Relaxed structures from a DFT study of Y on Si's site in ZrSiO4 (I41/amd)

They can include metastable forms and reference structures, such as a clean host or a free molecule. Learned potentials proposed many of the starting structures, and made any amorphous part.

A periodic cell (O64Si15YZr16, charge +1), relaxed in r2SCAN with forces of up to 0.42 eV/Å left:
96
Lattice="6.6226 -6.6226 5.988 6.6226 6.6226 5.988 -6.6226 -6.6226 5.988" pbc="T T T"
O -1.221 -1.613 2.677
O 1.224 -1.594 2.696
Si -0.007 -1.636 3.747
Zr 3.315 1.616 3.846
O 3.355 -2.892 4.211
O 3.36 -0.461 4.188
O 0 -2.877 4.809
O -0.055 -0.478 4.867
Zr 0.003 -4.958 5.283
Si 3.336 -1.661 5.267
O -4.554 -5.027 5.645
O 4.533 -5.026 5.622
O 2.097 -4.986 5.699
O -2.104 -4.946 5.708
O 4.581 1.648 5.718
O 2.125 1.64 5.801
O 6.578 -3.269 6.084
O 2.107 -1.669 6.325
O 4.555 -1.568 6.341
Si -3.347 -5.006 6.747
Si 3.344 -4.994 6.741
Zr -0.014 -1.698 6.698
Zr 6.618 5.083 6.743
Si 3.368 1.65 6.808
Zr 6.589 -1.263 6.854
O 6.621 -6.108 6.954
O -0.002 -6.228 7.176
O 0.01 -3.786 7.158
O 6.637 0.636 7.248
O 6.63 3.014 7.198
O -3.287 -6.211 7.823
O 3.335 -6.197 7.827
O -3.562 -3.778 7.806
O 3.43 -3.746 7.78
O 3.41 0.422 7.87
O 3.37 2.878 7.87
Y 6.818 -4.336 8.109
Si 0.015 -5.002 8.241
Zr 3.276 -1.671 8.248
Zr -3.33 -8.281 8.258
Zr 3.332 -8.272 8.255
Si 6.624 1.869 8.313
O -1.243 -1.768 8.621
O 7.776 -1.833 8.636
O 1.212 -1.738 8.617
O -1.221 -8.299 8.686
O 1.221 -8.274 8.69
O 5.427 -1.752 8.659
O -1.208 -4.971 9.306
O 1.232 -4.988 9.31
O 5.407 1.739 9.365
O 7.841 1.745 9.362
O 5.37 -4.912 9.48
O 7.952 -5.139 9.567
Si -0.003 -8.215 9.717
Si -0.012 -1.791 9.659
Zr 3.382 -4.983 9.782
Si 6.61 -1.669 9.788
Zr 9.918 1.648 9.757
Zr 3.321 1.657 9.761
O 9.879 -0.47 10.148
O 3.245 -9.502 10.195
O 3.307 -7.069 10.175
O 3.28 -2.879 10.163
O 9.94 -2.892 10.168
O 3.339 -0.453 10.168
O 0.07 -9.691 10.607
O -0.019 -0.569 10.698
O 0.005 -2.924 10.791
O 6.648 -2.894 10.822
O 6.631 -0.422 10.784
O -0.024 -7.091 10.856
Zr -0.015 -11.861 11.046
Zr 0.023 -4.889 11.212
Si 3.312 -1.669 11.245
Si 9.923 -1.675 11.243
Si 3.26 -8.274 11.254
Zr 6.626 -5.034 11.25
O 2.066 -4.97 11.688
O 4.514 -5.004 11.752
O 4.475 -8.331 12.333
O 2.028 -8.181 12.317
O 4.54 -1.69 12.311
O 8.711 -1.679 12.327
O 2.088 -1.642 12.309
O 11.156 -1.645 12.294
Zr 6.626 -1.693 12.741
Si 3.274 -4.981 12.774
O 6.613 -6.257 13.138
O 6.625 -3.767 13.172
O 3.219 -6.209 13.842
O 3.277 -3.756 13.841
Zr 3.317 -8.297 14.232
Si 6.624 -5.027 14.175
O 5.384 -5.076 15.225
O 7.859 -5.085 15.228

A periodic cell (O168Si41YZr42, charge +1), relaxed in r2SCAN with forces of up to 0.12 eV/Å left:
252
Lattice="-13.2452 0 5.988 -6.6226 -13.2452 0 3.3113 3.3113 14.9701" pbc="T T T"
O -4.579 -8.162 0.324
Si -3.329 -4.953 0.756
O -6.629 -12.763 0.954
O -9.919 -12.791 1.823
O -3.356 -6.175 1.833
O -3.313 -3.73 1.822
Y -6.491 -10.979 2.091
Zr -3.301 -1.627 2.248
Si -6.624 -4.738 2.303
O -5.461 -8.408 2.634
O -7.816 -8.347 2.646
O -5.394 -1.6 2.684
O -1.216 -1.622 2.663
O -12.018 -11.54 3.324
O -7.848 -4.853 3.341
O -5.401 -4.845 3.341
O -7.896 -11.539 3.485
Zr -9.887 -11.589 3.796
Si -6.633 -8.266 3.787
Zr -9.946 -4.947 3.751
Zr -3.306 -4.941 3.751
Si -6.615 -1.608 3.755
O -3.361 -7.059 4.15
O -9.952 -9.473 4.161
O -9.905 -7.05 4.162
O -9.937 -2.864 4.168
O -3.301 -2.864 4.171
O -3.313 -0.433 4.184
O -13.257 -9.488 4.825
O -6.61 -9.491 4.821
O -13.261 -7.069 4.825
O -6.617 -7.011 4.777
O -6.62 -2.833 4.827
O -6.626 -0.398 4.832
O -0.029 -0.468 4.861
Si -9.931 -8.265 5.243
Si -9.935 -1.645 5.239
Zr -13.241 -11.569 5.254
Zr -6.627 -11.634 5.261
Zr -13.254 -4.998 5.27
Zr -6.625 -4.918 5.267
Si -3.314 -1.651 5.252
O -17.806 -11.622 5.63
O -11.17 -11.571 5.693
O -8.729 -11.592 5.746
O -15.354 -11.55 5.68
O -11.156 -4.978 5.666
O -8.717 -4.956 5.672
O -4.534 -4.958 5.669
O -2.098 -4.966 5.662
O -15.372 -8.296 6.333
O -11.153 -8.259 6.314
O -8.709 -8.272 6.312
O -4.537 -8.279 6.312
O -11.16 -1.65 6.304
O -2.103 -1.66 6.333
O -8.717 -1.645 6.313
O -4.537 -1.649 6.322
Si -16.592 -11.602 6.726
Zr -13.242 -8.278 6.737
Si -9.939 -4.96 6.741
Si -3.314 -4.961 6.737
Zr -13.244 -1.615 6.741
Zr -6.627 -1.631 6.75
Si -9.962 -11.581 6.776
Zr -6.623 -8.28 6.763
O -13.245 -10.352 7.169
O -6.632 -10.357 7.178
O -13.261 -6.195 7.175
O -6.623 -6.177 7.16
O -13.25 -3.746 7.174
O -6.623 -3.738 7.17
O -0.006 0.425 7.189
O -6.628 0.452 7.173
O -16.77 -10.365 7.781
O -9.962 -10.354 7.841
O -9.935 -6.179 7.813
O -3.313 -6.18 7.809
O -9.945 -3.739 7.811
O -3.316 -3.749 7.819
O -9.926 0.439 7.809
O -3.349 0.444 7.844
Si -13.248 -11.573 8.242
Si -6.625 -11.584 8.237
Zr -16.53 -8.271 8.235
Zr -9.936 -8.265 8.245
Zr -3.306 -8.284 8.213
Si -13.252 -4.963 8.239
Si -6.625 -4.963 8.24
Zr -9.938 -1.643 8.237
Zr -3.315 -1.645 8.239
O -14.471 -8.279 8.661
O -12.032 -8.266 8.656
O -7.843 -8.256 8.662
O -5.403 -8.266 8.662
O -7.843 -1.654 8.661
O -1.228 -1.661 8.669
O -12.026 -1.614 8.662
O -5.404 -1.647 8.667
O -14.47 -11.552 9.301
O -12.031 -11.578 9.317
O -14.474 -4.974 9.31
O -12.034 -4.974 9.312
O -7.845 -4.96 9.312
O -5.407 -4.964 9.317
O -1.221 1.657 9.313
O 1.225 1.661 9.299
O -18.553 -11.707 9.534
Zr -9.936 -11.575 9.738
Si -13.244 -8.269 9.734
Si -6.624 -8.266 9.736
Zr -9.945 -4.959 9.724
Zr -3.317 -4.967 9.711
Si -0.005 -1.657 9.734
Si -13.248 -1.642 9.732
Si -6.626 -1.647 9.735
Zr -16.563 -11.616 9.806
O -16.551 -9.487 10.144
O -3.307 -7.058 10.146
O -9.932 -9.479 10.166
O -9.936 -7.044 10.156
O -9.943 -2.885 10.163
O -3.319 -2.881 10.173
O -9.896 -0.455 10.174
O -3.31 -0.428 10.167
O -13.243 -9.485 10.806
O -6.644 -9.493 10.796
O -13.254 -7.049 10.802
O -6.622 -7.049 10.814
O -13.246 -2.884 10.785
O -6.619 -2.867 10.808
O -6.628 -0.427 10.809
O -0.009 -0.439 10.809
Zr -13.24 -11.574 11.224
Si -16.566 -8.273 11.222
Si -9.938 -8.257 11.233
Si -3.31 -8.315 11.16
Zr -13.248 -4.959 11.233
Zr -6.642 -4.955 11.233
Si -9.932 -1.672 11.241
Si -3.313 -1.648 11.227
Zr 0 1.658 11.214
O -2.086 1.688 11.649
O -15.312 -11.601 11.673
O -11.158 -4.962 11.653
O -8.715 -4.966 11.656
O -4.54 -4.965 11.679
O -2.094 -4.954 11.67
O -4.528 1.693 11.652
O -17.759 -11.593 11.75
O -4.542 -8.363 12.22
O -15.343 -8.261 12.289
O -11.156 -8.251 12.304
O -8.717 -8.248 12.306
O -11.15 -1.657 12.314
O -8.713 -1.671 12.315
O -4.525 -1.636 12.313
O -2.102 -1.647 12.314
Zr -13.246 -8.266 12.724
Zr -6.638 -8.271 12.718
Si -9.939 -4.955 12.72
Si -3.314 -4.889 12.704
Zr -13.251 -1.658 12.734
Zr -6.633 -1.639 12.726
Zr 0.007 -1.648 12.724
Si -3.305 1.722 12.711
Si -9.896 1.647 12.758
O -13.231 -10.354 13.147
O -6.612 -10.368 13.132
O -6.637 -3.729 13.142
O -13.251 -6.181 13.153
O -6.586 -6.169 13.175
O -13.253 -3.746 13.152
O -6.597 0.445 13.154
O -0.008 0.437 13.153
O -3.201 -6.366 13.603
O -16.501 -10.371 13.807
O -9.924 -10.315 13.791
O -9.933 -6.168 13.798
O -3.327 -3.751 13.834
O -9.933 -3.744 13.798
O -9.881 0.426 13.828
O -3.304 0.5 13.78
Zr -3.321 -8.569 14.029
Zr -9.934 -8.235 14.229
Si -13.254 -4.963 14.225
Si -6.613 -4.932 14.229
Zr -9.934 -1.662 14.234
Zr -3.313 -1.511 14.189
Si -6.601 1.673 14.219
Si 0.004 1.666 14.216
O -14.462 -8.267 14.644
O -5.396 -8.312 14.592
O -12.021 -8.25 14.648
O -7.836 -8.255 14.655
O -12.024 -1.663 14.658
O -7.827 -1.663 14.653
O -5.379 -1.637 14.656
O -1.246 -1.63 14.656
O -3.366 -6.563 15.049
O -14.47 -4.964 15.304
O -12.032 -4.96 15.297
O -7.832 -4.963 15.306
O -5.384 -4.832 15.293
O -7.816 1.666 15.292
O -5.379 1.685 15.289
O -1.216 1.692 15.289
O 1.227 1.658 15.281
Si -13.242 -8.265 15.717
Si -6.593 -8.277 15.705
Zr -9.944 -4.956 15.708
Si -6.608 -1.646 15.725
Zr -9.919 1.629 15.699
Zr -3.298 1.764 15.723
Zr -3.333 -4.556 15.815
O -16.562 -9.524 16.088
O -9.933 -2.894 16.147
O -9.93 -0.467 16.145
O -3.311 -0.285 16.142
O -9.934 -9.437 16.153
O -9.936 -7.019 16.15
O -3.306 -2.648 16.196
O -6.503 -7.028 16.745
O -13.216 -9.489 16.784
O -13.252 -7.049 16.799
O -13.256 -2.875 16.798
O -6.592 -2.864 16.805
O -6.61 -0.425 16.791
Si -9.924 -8.227 17.236
Zr -13.237 -4.958 17.223
Zr -6.668 -4.958 17.221
Si -9.934 -1.68 17.223
Zr -6.606 1.666 17.206
O -11.164 -4.969 17.644
O -8.725 -4.958 17.646
O -11.155 1.561 17.601
O -8.702 1.568 17.6
O -4.523 1.705 17.652
O -15.325 -8.386 18.205
O -11.155 -8.246 18.298
O -11.158 -1.681 18.29
O -8.711 -1.687 18.289
Si -9.928 1.485 18.645
Zr -13.235 -8.269 18.708
Si -9.948 -4.968 18.716
O -13.243 -3.736 19.138
O -6.627 2.885 19.131
O -13.294 -6.173 19.158
O -9.935 2.717 19.682
O -9.931 0.337 19.771
Si -13.279 -4.943 20.221
O -12.046 -1.67 20.641

A periodic cell (O64Si15YZr16, charge -1), relaxed in r2SCAN with forces of up to 0.13 eV/Å left:
96
Lattice="6.6226 -6.6226 5.988 6.6226 6.6226 5.988 -6.6226 -6.6226 5.988" pbc="T T T"
O -1.226 -1.603 2.692
O 1.228 -1.594 2.7
Si -0.002 -1.635 3.75
Zr 3.312 1.624 3.849
O 3.355 -2.881 4.189
O 3.358 -0.455 4.193
O 0.002 -2.879 4.807
O -0.023 -0.486 4.89
Zr 0.001 -4.948 5.256
Si 3.331 -1.665 5.259
O -4.522 -5.005 5.634
O 4.516 -5.001 5.629
O 2.09 -4.956 5.7
O -2.093 -4.941 5.704
O 4.572 1.656 5.71
O 2.123 1.657 5.844
O 2.102 -1.682 6.322
O 4.529 -1.596 6.34
O 6.614 -3.404 6.504
Si -3.338 -4.985 6.748
Si 3.336 -4.981 6.746
Zr -0.003 -1.676 6.728
Zr 6.615 -1.475 6.745
Zr 6.622 5.105 6.718
Si 3.379 1.654 6.82
O 6.62 -6.145 6.98
O 0 -6.167 7.115
O 0.005 -3.752 7.17
O 6.626 0.551 7.206
O 6.626 2.971 7.189
O -3.318 -6.2 7.812
O 3.332 -6.194 7.816
O -3.469 -3.766 7.818
O 3.427 -3.755 7.809
O 3.432 0.418 7.865
O 3.383 2.881 7.875
Zr -3.315 -8.265 8.242
Zr 3.316 -8.262 8.241
Si 0.004 -4.986 8.23
Y 6.676 -4.478 8.241
Zr 3.3 -1.669 8.244
Si 6.623 1.777 8.267
O -1.23 -8.109 8.569
O 1.232 -8.106 8.575
O -1.228 -1.708 8.639
O 1.222 -1.699 8.637
O 5.419 -1.761 8.669
O 7.818 -1.779 8.662
O -1.211 -4.986 9.301
O 1.217 -4.992 9.303
O 5.412 1.703 9.347
O 7.835 1.705 9.345
Si -0.002 -8.277 9.621
O 7.981 -5.153 9.643
O 5.288 -5.068 9.611
Si -0.002 -1.704 9.701
Zr 3.329 -4.993 9.822
Si 6.621 -1.67 9.76
Zr 3.316 1.648 9.763
Zr 9.929 1.645 9.761
O -0.005 -9.746 10.159
O 3.257 -9.5 10.177
O 3.291 -7.074 10.181
O 3.267 -2.887 10.164
O 9.969 -2.89 10.165
O 3.348 -0.457 10.163
O 9.892 -0.462 10.158
O -0.003 -0.479 10.734
O -0.005 -7.151 10.811
O 0.002 -2.905 10.783
O 6.633 -2.914 10.79
O 6.625 -0.434 10.783
Zr -0.005 -11.599 11.094
Si 3.287 -8.285 11.247
Zr 0.006 -4.929 11.22
Si 3.305 -1.673 11.234
Si 9.938 -1.674 11.234
Zr 6.626 -5.037 11.323
O 2.058 -4.966 11.693
O 4.504 -4.986 11.817
O 4.51 -8.324 12.319
O 2.085 -8.209 12.323
O 2.095 -1.65 12.308
O 4.536 -1.699 12.28
O 8.713 -1.694 12.287
O 11.152 -1.651 12.303
Zr 6.624 -1.648 12.711
Si 3.251 -4.975 12.8
O 6.623 -6.221 13.157
O 6.621 -3.738 13.199
O 3.192 -6.208 13.849
O 3.253 -3.747 13.856
Zr 3.316 -8.294 14.232
Si 6.623 -4.99 14.227
O 5.353 -5.145 15.22
O 7.893 -5.14 15.222

A periodic cell (O64Si15YZr16, atomic moments summing to 0.9 μB), relaxed in r2SCAN:
96
Lattice="6.6226 -6.6226 5.988 6.6226 6.6226 5.988 -6.6226 -6.6226 5.988" pbc="T T T"
O -1.22 -1.604 2.681
O 1.226 -1.595 2.699
Si -0.005 -1.638 3.749
Zr 3.324 1.614 3.851
O 3.353 -2.89 4.196
O 3.364 -0.463 4.185
O -0.001 -2.883 4.804
O -0.047 -0.491 4.888
Zr 0 -4.955 5.266
Si 3.329 -1.666 5.258
O -4.534 -5.013 5.64
O 4.51 -5.036 5.616
O 2.087 -4.969 5.699
O -2.097 -4.942 5.707
O 4.577 1.65 5.715
O 2.123 1.656 5.83
O 2.101 -1.679 6.32
O 4.536 -1.572 6.333
O 6.537 -3.39 6.407
Si -3.342 -4.998 6.748
Si 3.335 -4.99 6.743
Zr -0.009 -1.694 6.716
Zr 6.622 5.101 6.73
Zr 6.601 -1.393 6.763
Si 3.374 1.654 6.816
O 6.628 -6.119 6.976
O -0.001 -6.194 7.143
O 0.006 -3.767 7.162
O 6.63 0.571 7.226
O 6.629 2.983 7.19
O -3.297 -6.21 7.815
O 3.326 -6.197 7.821
O -3.524 -3.78 7.82
O 3.428 -3.752 7.792
O 3.409 0.423 7.871
O 3.384 2.881 7.873
Zr -3.323 -8.276 8.246
Zr 3.329 -8.266 8.244
Si 0.013 -4.99 8.235
Y 6.781 -4.405 8.215
Zr 3.291 -1.671 8.243
Si 6.622 1.805 8.283
O -1.223 -8.193 8.61
O 1.229 -8.172 8.613
O 7.797 -1.809 8.64
O -1.236 -1.731 8.634
O 1.216 -1.712 8.63
O 5.42 -1.747 8.657
O -1.207 -4.973 9.303
O 1.228 -4.98 9.305
O 5.409 1.712 9.353
O 7.836 1.714 9.35
O 5.338 -5.007 9.544
O 7.978 -5.203 9.628
Si 0.003 -8.213 9.655
Si -0.007 -1.73 9.685
Zr 3.36 -4.99 9.798
Si 6.614 -1.668 9.762
Zr 9.918 1.643 9.759
Zr 3.32 1.653 9.765
O 9.884 -0.471 10.146
O 3.258 -9.5 10.178
O 3.302 -7.072 10.178
O 3.276 -2.885 10.16
O 9.954 -2.895 10.165
O 3.339 -0.455 10.164
O 0.038 -9.66 10.391
O -0.011 -0.503 10.718
O -0.011 -7.089 10.818
O 0.003 -2.901 10.791
O 6.645 -2.915 10.785
O 6.628 -0.434 10.784
Zr -0.016 -11.71 11.096
Si 3.277 -8.284 11.246
Zr 0.018 -4.897 11.221
Si 3.308 -1.673 11.236
Si 9.932 -1.677 11.234
Zr 6.626 -5.046 11.296
O 2.066 -4.97 11.687
O 4.512 -4.995 11.784
O 4.49 -8.335 12.328
O 2.053 -8.211 12.308
O 4.538 -1.699 12.288
O 8.713 -1.689 12.3
O 2.092 -1.649 12.308
O 11.155 -1.646 12.296
Zr 6.626 -1.668 12.714
Si 3.265 -4.98 12.785
O 6.617 -6.24 13.158
O 6.622 -3.749 13.187
O 3.214 -6.211 13.842
O 3.263 -3.754 13.846
Zr 3.313 -8.3 14.229
Si 6.623 -5.007 14.202
O 5.374 -5.075 15.232
O 7.867 -5.077 15.237

A periodic cell (O64Si15YZr16, charge +1), relaxed in HSE06 with forces of up to 0.20 eV/Å left:
96
Lattice="6.6226 -6.6226 5.988 6.6226 6.6226 5.988 -6.6226 -6.6226 5.988" pbc="T T T"
O -1.216 -1.606 2.672
O 1.219 -1.593 2.688
Si -0.005 -1.635 3.746
Zr 3.303 1.623 3.845
O 3.353 -2.884 4.209
O 3.349 -0.46 4.184
O -0.001 -2.871 4.813
O -0.04 -0.475 4.865
Zr 0.001 -4.96 5.282
Si 3.337 -1.657 5.268
O -4.55 -5.021 5.639
O 4.531 -5.022 5.619
O -2.109 -4.955 5.701
O 2.1 -4.984 5.695
O 4.577 1.648 5.711
O 2.133 1.636 5.795
O 6.58 -3.255 6.052
O 2.113 -1.669 6.332
O 4.551 -1.564 6.349
Si -3.348 -5.004 6.747
Si 3.343 -4.994 6.742
Zr -0.012 -1.698 6.695
Zr 6.619 5.075 6.741
Si 3.371 1.65 6.808
O 6.621 -6.112 6.942
Zr 6.596 -1.263 6.866
O -0.003 -6.226 7.171
O 0.005 -3.791 7.15
O 6.635 0.636 7.248
O 6.628 3.01 7.196
O -3.3 -6.209 7.825
O 3.337 -6.194 7.83
O -3.538 -3.773 7.803
O 3.436 -3.75 7.785
O 3.412 0.427 7.877
O 3.371 2.873 7.874
Y 6.771 -4.354 8.101
Si 0.009 -5.003 8.241
Zr -3.331 -8.279 8.257
Zr 3.335 -8.271 8.256
Zr 3.278 -1.669 8.251
Si 6.624 1.868 8.315
O -1.236 -1.766 8.613
O 7.775 -1.826 8.639
O 1.21 -1.746 8.61
O -1.216 -8.31 8.688
O 1.218 -8.285 8.684
O 5.432 -1.757 8.658
O -1.208 -4.976 9.312
O 1.221 -4.989 9.315
O 5.411 1.74 9.371
O 7.836 1.744 9.369
O 5.36 -4.917 9.493
O 7.944 -5.08 9.565
Si 0.002 -8.233 9.72
Si -0.011 -1.796 9.655
Zr 3.374 -4.982 9.79
Si 6.611 -1.673 9.793
Zr 9.916 1.649 9.756
Zr 3.324 1.656 9.762
O 9.886 -0.471 10.146
O 3.254 -9.496 10.191
O 3.303 -7.072 10.17
O 3.283 -2.876 10.161
O 9.947 -2.886 10.166
O 3.336 -0.458 10.164
O 0.104 -9.702 10.633
O -0.015 -0.577 10.697
O 0.003 -2.929 10.789
O 6.639 -2.886 10.838
O 6.628 -0.426 10.79
O -0.021 -7.112 10.862
Zr -0.01 -11.869 11.034
Zr 6.625 -5.024 11.244
Zr 0.018 -4.898 11.207
Si 3.313 -1.669 11.246
Si 9.925 -1.672 11.243
Si 3.263 -8.272 11.255
O 2.064 -4.97 11.686
O 4.504 -5.002 11.75
O 4.475 -8.32 12.335
O 2.037 -8.182 12.325
O 4.534 -1.687 12.32
O 8.716 -1.676 12.331
O 2.09 -1.646 12.312
O 11.154 -1.645 12.3
Zr 6.624 -1.692 12.739
Si 3.269 -4.98 12.778
O 6.613 -6.25 13.127
O 6.626 -3.775 13.165
O 3.22 -6.203 13.849
O 3.273 -3.758 13.849
Zr 3.319 -8.298 14.233
Si 6.625 -5.03 14.175
O 5.39 -5.073 15.23
O 7.857 -5.092 15.228

A periodic cell (O64Si15YZr16, charge +1), relaxed in DD-RSH-CAM with forces of up to 0.15 eV/Å left:
96
Lattice="6.6226 -6.6226 5.988 6.6226 6.6226 5.988 -6.6226 -6.6226 5.988" pbc="T T T"
O -1.209 -1.609 2.674
O 1.211 -1.599 2.686
Si -0.004 -1.635 3.746
Zr 3.303 1.624 3.853
O 3.353 -2.873 4.209
O 3.344 -0.465 4.186
O -0.002 -2.861 4.816
O -0.029 -0.48 4.861
Zr 0.001 -4.958 5.283
Si 3.337 -1.654 5.27
O -4.542 -5.016 5.639
O 4.525 -5.018 5.621
O -2.115 -4.962 5.699
O 2.108 -4.983 5.694
O 4.572 1.648 5.714
O 2.147 1.634 5.795
O 6.585 -3.248 6.038
O 2.122 -1.669 6.334
O 4.545 -1.564 6.35
Si -3.346 -5.002 6.746
Si 3.342 -4.994 6.741
Zr -0.009 -1.694 6.695
Zr 6.62 5.062 6.738
Si 3.373 1.649 6.811
O 6.622 -6.122 6.927
Zr 6.599 -1.259 6.86
O -0.003 -6.218 7.172
O 0.003 -3.799 7.151
O 6.633 0.636 7.245
O 6.627 2.998 7.2
O -3.312 -6.2 7.823
O 3.338 -6.187 7.828
O -3.518 -3.777 7.799
O 3.437 -3.759 7.786
O 3.411 0.435 7.88
O 3.371 2.865 7.876
Y 6.743 -4.391 8.097
Si 0.007 -5.003 8.24
Zr 3.273 -1.671 8.248
Zr -3.334 -8.276 8.256
Zr 3.337 -8.27 8.257
Si 6.624 1.858 8.312
O -1.224 -1.764 8.611
O 7.769 -1.822 8.638
O 1.202 -1.748 8.609
O -1.21 -8.307 8.69
O 1.212 -8.287 8.683
O 5.441 -1.752 8.656
O -1.201 -4.982 9.313
O 1.211 -4.991 9.315
O 5.42 1.737 9.371
O 7.828 1.741 9.368
O 5.358 -4.919 9.51
O 7.94 -5.04 9.575
Si 0.003 -8.24 9.717
Si -0.009 -1.796 9.655
Zr 3.37 -4.983 9.799
Si 6.611 -1.67 9.789
Zr 3.326 1.657 9.763
Zr 9.915 1.652 9.757
O 9.891 -0.477 10.148
O 3.258 -9.487 10.194
O 3.299 -7.077 10.171
O 3.289 -2.869 10.162
O 9.948 -2.877 10.167
O 3.333 -0.466 10.164
O 0.1 -9.702 10.632
O -0.013 -0.583 10.692
O 0.001 -2.928 10.784
O 6.631 -2.87 10.841
O 6.63 -0.434 10.791
O -0.017 -7.128 10.861
Zr -0.009 -11.875 11.029
Zr 0.017 -4.891 11.202
Si 3.311 -1.669 11.246
Si 9.928 -1.671 11.243
Si 3.265 -8.27 11.256
Zr 6.623 -5.026 11.251
O 2.066 -4.97 11.69
O 4.488 -5 11.754
O 4.472 -8.313 12.332
O 2.049 -8.183 12.328
O 2.096 -1.65 12.31
O 4.525 -1.681 12.32
O 8.724 -1.676 12.327
O 11.148 -1.648 12.302
Zr 6.624 -1.687 12.744
Si 3.264 -4.979 12.782
O 6.614 -6.242 13.125
O 6.625 -3.781 13.16
O 3.219 -6.193 13.853
O 3.27 -3.765 13.852
Zr 3.329 -8.297 14.23
Si 6.624 -5.029 14.169
O 5.402 -5.072 15.229
O 7.846 -5.091 15.227

A periodic cell (O64Si15YZr16, charge +2, atomic moments summing to 0.8 μB), relaxed in r2SCAN with forces of up to 0.49 eV/Å left:
96
Lattice="6.6226 -6.6226 5.988 6.6226 6.6226 5.988 -6.6226 -6.6226 5.988" pbc="T T T"
O -1.217 -1.68 2.653
O 1.191 -1.586 2.657
O 1.425 1.251 3.658
Si -0.017 -1.66 3.755
Zr 3.439 1.534 3.904
O 3.286 -2.937 4.155
O 3.369 -0.526 4.167
O 0.004 -2.908 4.789
O -0.108 -0.495 4.881
Zr 0.004 -4.962 5.239
Si 3.254 -1.724 5.233
O 4.481 -5.114 5.578
O -2.205 -4.956 5.636
O 2.065 -4.971 5.658
O 4.634 1.624 5.721
O 2.193 1.668 5.82
O -4.817 -5.018 6.103
O 2.042 -1.699 6.315
O 4.456 -1.602 6.297
Zr 6.509 -1.547 6.557
Si 3.308 -5.003 6.705
Si -3.325 -5.05 6.786
O 6.188 -3.583 6.784
Zr -0.027 -1.658 6.768
Si 3.434 1.648 6.814
Zr 6.612 4.863 6.77
O -0.031 -6.163 7.129
O 6.674 0.462 7.126
O -0.03 -3.732 7.151
O 6.662 2.874 7.163
O -3.177 -6.247 7.846
O 3.267 -6.202 7.801
O 3.365 -3.777 7.778
O -3.402 -3.805 7.875
O 3.389 0.427 7.868
O 3.446 2.875 7.86
O 5.947 -5.776 8.012
Zr -3.301 -8.315 8.213
Zr 3.304 -8.281 8.222
Si 0.005 -4.952 8.212
Y 7.58 -4.019 8.208
Zr 3.283 -1.674 8.24
Si 6.655 1.64 8.23
O -1.214 -8.227 8.564
O 1.23 -8.159 8.569
O 7.796 -1.759 8.584
O 5.362 -1.581 8.621
O -1.216 -1.58 8.718
O 1.207 -1.583 8.706
O 5.482 -5.218 9.12
O -1.171 -4.923 9.321
O 1.239 -4.944 9.272
O 5.439 1.628 9.307
O 7.865 1.626 9.294
Si 0.006 -8.162 9.612
Zr 3.272 -4.996 9.685
Si 6.568 -1.639 9.684
Zr 3.359 1.639 9.708
Zr 9.927 1.614 9.687
Si 0.006 -1.551 9.803
O 3.3 -2.889 10.117
O 9.92 -2.919 10.145
O 9.88 -0.48 10.112
O 3.25 -9.537 10.163
O 3.314 -7.09 10.16
O 3.249 -0.42 10.198
O 0.033 -9.399 10.617
O 6.649 -3.017 10.556
O -0.021 -6.976 10.723
O 0.014 -2.826 10.824
O 6.636 -0.475 10.791
O -0.012 -0.375 10.962
Zr -0.108 -11.405 11.127
Si 3.28 -8.319 11.232
Zr 0.08 -4.908 11.203
Si 3.292 -1.681 11.216
Si 9.925 -1.691 11.208
Zr 6.786 -5.063 11.269
O 4.599 -4.974 11.537
O 2.147 -4.968 11.616
O 4.549 -1.719 12.236
O 2.052 -8.338 12.297
O 4.497 -8.347 12.327
O 2.086 -1.676 12.319
O 8.707 -1.708 12.273
O 11.152 -1.654 12.286
Si 3.405 -4.972 12.656
Zr 6.622 -1.646 12.678
O 6.689 -3.722 13.118
O 6.677 -6.179 13.171
O 3.366 -6.2 13.733
O 3.363 -3.77 13.75
Zr 3.363 -8.243 14.217
Si 6.682 -4.928 14.205
O 5.421 -4.93 15.235
O 7.879 -4.929 15.317
